When CoPt2Zn (P4mm) is calculated with SevenNet-0 (machine-learned potential), the ΔEf is -0.13 eV atom⁻¹.
When TaCoPt2Al4 (P4/mmm, #123) is calculated with r²SCAN (remark: doubtful: it includes the strain energy of another functional's geometry), the ΔEf is -0.58 eV atom⁻¹.
We ran RPA@r²SCAN on PdCu4 (Immm) and found that its ΔEf is -0.07 eV atom⁻¹.
When VIn2AlO6 (R3, #146) is calculated with PBEsol, the ΔEf is -2.11 eV atom⁻¹.
When TaCoNi (Cmcm) is calculated with LDA, the ΔEf is -0.34 eV atom⁻¹.
When Ni2AgAuSe8 (C2/m, #12) is calculated with PET-OMat-S (machine-learned potential), the ΔEf is -0.14 eV atom⁻¹.
When W6Ru7 (R-3m, #166) is calculated with r²SCAN, the ΔEf is 0.19 eV atom⁻¹.
When NbRhCoCu (F-43m) is calculated with SCAN (remark: doubtful: it includes the strain energy of another functional's geometry), the ΔEf is -0.18 eV atom⁻¹.
When Ir3NiGa2 (P-3m1, #164) is calculated with BEEF-vdW, the ΔEf is -0.26 eV atom⁻¹.
When Rb3CsAg2Bi2 (Pm, #6) is calculated with rMS-RPBEl, the ΔEf is -0.30 eV atom⁻¹.
When PdCdCu3 (C2/c, #15) is calculated with r²SCAN+rVV10, the ΔEf is -0.07 eV atom⁻¹.
We ran r²SCAN on Li4In2Al2Se3S5 (P1, #1) (remark: doubtful: it includes the strain energy of another functional's geometry) and found that its ΔEf is -1.26 eV atom⁻¹.
We ran r²SCAN on RbRuS2 (C2/c, #15) and found that its ΔEf is -0.81 eV atom⁻¹.
When MnCd2Bi3S6 (C2/m, #12) is calculated with r²SCAN (remark: not the ground state; doubtful: it includes the strain energy of another functional's geometry), the ΔEf is -0.42 eV atom⁻¹.
We ran PBEsol on W5TiNi2 (P-4m2, #115) and found that its ΔEf is 0.05 eV atom⁻¹.
We ran PBEsol on Fe3Au8 (C2/m) and found that its ΔEf is 0.12 eV atom⁻¹.
When CsCl-type RhGa is calculated with rev-vdW-DF2, the ΔEf is -0.65 eV atom⁻¹. As measured, it has a formation enthalpy of -146 kJ/mol (give or take 0.024, by direct synthesis calorimetry).
When Cd2PCl (R3m, #160) is calculated with PET-OMAD-S (machine-learned potential), the ΔEf is -0.33 eV atom⁻¹.
When Sr2InBi5 (I4/mmm, #139) (relaxed from Fmmm) is calculated with PBEsol, the ΔEf is -0.48 eV atom⁻¹.
When ordered LaAs0.8Sb0.2 (I4/mmm, #139) is calculated with LAK (remark: doubtful: it includes the strain energy of another functional's geometry), the ΔEf is -1.66 eV atom⁻¹.
When AgRu7 (Fm-3m) is calculated with vdW-DF, the ΔEf is 0.36 eV atom⁻¹.
We ran PET-OMat-S (machine-learned potential) on Cd2HgZnSeTe3 (Pmm2, #25) and found that its ΔEf is -0.41 eV atom⁻¹.
When HfZr3Mo2Si4 (Immm, #71) is calculated with PET-OMat-S (machine-learned potential), the ΔEf is -0.79 eV atom⁻¹.
When TaZr4W5 (P4/mmm, #123) is calculated with HSE06, the ΔEf is 0.30 eV atom⁻¹.